Calculated properties

orthorhombic Sr$_2$Ge in Pnma was studied in PBEsol, where its a-axis lattice constant equals 8.017 Å, its unit cell dimension b equals 5.126 Å, its c equals 9.520 Å, its crystallographic density D$_x$ equals 4.209 g/cc, its average nearest-neighbor distance equals 3.180 Å and its min. internuclear distance equals 3.149 Å. In the lab, it shows a = 8.13, b = 5.2, c = 9.58 Å (diffraction, on the paper's own axes).
Within rev-vdW-DF2, the Sb$_{\mathrm{Se}}$ defect in hexagonal MoWSe$_2$Te$_2$ in P$\bar{6}$m2 (1 in 8) is found to have an a-axis lattice constant of 3.446 Å, a c of 13.31 Å, an average bond length at the dopant site (3 nearest neighbors) of 2.744 Å and a relative change in volume per atom of -0.060 %.
Within LDA, rhombohedral ordered Hf$_{0.5}$Ti$_{0.5}$C in R$\bar{3}$m is found to have an a-axis lattice constant of 3.139 Å, a c of 15.30 Å, a crystallographic density D$_x$ of 9.557 g/cc, an average nearest-neighbor distance of 2.197 Å and a min. internuclear distance of 2.178 Å.
Within PBE, rhombohedral BiTlTe$_2$ in R$\bar{3}$m is found to have an a-axis lattice constant of 4.584 Å, a c of 23.94 Å, a crystallographic density D$_x$ of 7.645 g/cc, an average nearest-neighbor distance of 3.252 Å and a min. internuclear distance of 3.185 Å. As measured, it has a = 4.526, c = 23.12 Å (X-ray diffraction) and a density of 8.06 g/cm³ (rhombohedral, experimental density).
hexagonal Ti in P6/mmm was studied in r2SCAN, where its a-axis lattice constant equals 4.570 Å and its c equals 2.825 Å. In the lab, Ti (P6/mmm) shows a = 4.62, c = 2.829 Å (300 K, X-ray diffraction).
tetragonal Cd$_2$MgTe$_3$ in I$\bar{4}$m2 was studied in r2SCAN, where its a-axis lattice constant equals 4.620 Å, its c equals 19.52 Å, its crystallographic density D$_x$ equals 5.036 g/cc, its average nearest-neighbor distance equals 2.817 Å and its average distance d$_{avg}$ from Cd to the 4 nearest atoms equals 2.840 Å.
The Ge$_{\mathrm{P}}$ defect (next to 1 In and 3 Tl) in monoclinic InTlP$_2$ in Cm (under -2% of biaxial strain in the (11-20) plane ({110} on the underlying cubic axes), 12.5% Ge) was studied in PBE, where its a-axis lattice constant equals 7.245 Å, its unit cell dimension b equals 4.373 Å, its c equals 7.243 Å, its average bond length at the dopant site (4 nearest neighbors) equals 2.620 Å and its relative change in volume per atom equals 1.038 %.
Within PBEsol, the In$_{\mathrm{Ge}}$ defect (site 3 of 3) in trigonal ordered Sn$_{0.25}$Ge$_{0.375}$Si$_{0.375}$ in P3m1 (1 in 12) is found to have an a-axis lattice constant of 4.090 Å, a c of 13.65 Å, an average bond length at the dopant site (4 nearest neighbors) of 2.689 Å and a relative change in volume per atom of 1.068 %.
Within r2SCAN+D3(BJ), the Al$_{\mathrm{Mg}}$ defect (site 2 of 3) in monoclinic SnMgO$_2$ in Pm (1 in 6) is found to have an a-axis lattice constant of 6.371 Å, a unit cell dimension b of 3.911 Å, a c of 8.026 Å, an average bond length at the dopant site (4 nearest neighbors) of 1.803 Å and a relative change in volume per atom of -2.122 %.
The Cl$_{\mathrm{O}}$ defect (next to 3 Sc) in rhombohedral CdScInO$_4$ in R3m (1 in 16) was studied in PBEsol, where its a-axis lattice constant equals 3.556 Å, its c equals 27.28 Å, its average bond length at the dopant site (3 nearest neighbors) equals 2.339 Å and its relative change in volume per atom equals 4.427 %.
The Y$_{\mathrm{Sr}}$ defect in tetragonal TiSrO$_3$ in P4/mmm (under +1% of biaxial strain in the (001) plane, 1 in 6) was studied in PBE, where its a-axis lattice constant equals 3.981 Å, its c equals 3.869 Å, its average bond length at the dopant site (12 nearest neighbors) equals 2.730 Å and its relative change in volume per atom equals -1.223 %.
Within r2SCAN, rhombohedral Hf$_2$CO in R$\bar{3}$m is found to have an a-axis lattice constant of 3.245 Å and a c of 16.06 Å.
Within PBEsol, hexagonal Ni$_7$Si$_4$ in P$\bar{6}$m2 is found to have an a-axis lattice constant of 3.824 Å and a c of 9.685 Å.
tetragonal NbZrCN in P4/mmm was studied in r2SCAN, where its a-axis lattice constant equals 3.194 Å and its c equals 4.587 Å.
Within PBE, tetragonal TiHfSr$_2$O$_6$ in I4/m is found to have an a-axis lattice constant of 5.670 Å, a c of 8.121 Å, a crystallographic density D$_x$ of 6.329 g/cc, an average nearest-neighbor distance of 2.123 Å and a min. internuclear distance of 1.982 Å.
Within PBE, rhombohedral CaS in R$\bar{3}$m (under +1.2% of biaxial strain in the (111) plane) is found to have an a-axis lattice constant of 4.086 Å and a c of 9.827 Å.